First-principles data

Pd₃Co₅ [R3m, #160], under an applied pressure of 2.5 GPa
functional: r2SCAN+rVV10
magnetic moment per atom: 1.34 μB/atom

Mn₃Ge [Pm3̄m, #221], uniaxial strain ∥ [001]: -1.5%
functional: WC
magnetic moment per atom: 1.25 μB/atom
experiment: unstrained Mn3Ge (D0_22, I4/mmm): saturation moment per atom 0.23 μB (298 K, composition Mn3.4Ge)

SnCoMn₂ [F4̄3m, #216]
functional: r²SCAN
magnetic moment per atom: 2.25 μB/atom
experiment: saturation moment per atom 0.745 μB (polycrystal, 5 K, SQUID)

ordered Zr₀.₅Ti₀.₅MnCo [Pc, #7]
functional: LDA
remark: doubtful: the cells may be in different spin or electronic states, so their differences needn't come from the stated change
magnetic moment per atom: 0.02 μB/atom

RuCaBaBO₆ [F4̄3m, #216]
functional: MVS
remark: not the ground state
magnetic moment per atom: 0.30 μB/atom

VPtHfS₆ [P312, #149], with the lattice vectors of HfZrVS₆
functional: rev-vdW-DF2
magnetic moment per atom: 0.11 μB/atom

RuGaO3 [R-3]
functional: HSE06
magnetic moment per atom: 0.20 μB/atom

U3Os2NiAl3 [P-62m]
functional: r²SCAN
magnetic moment per atom: 0.65 μB/atom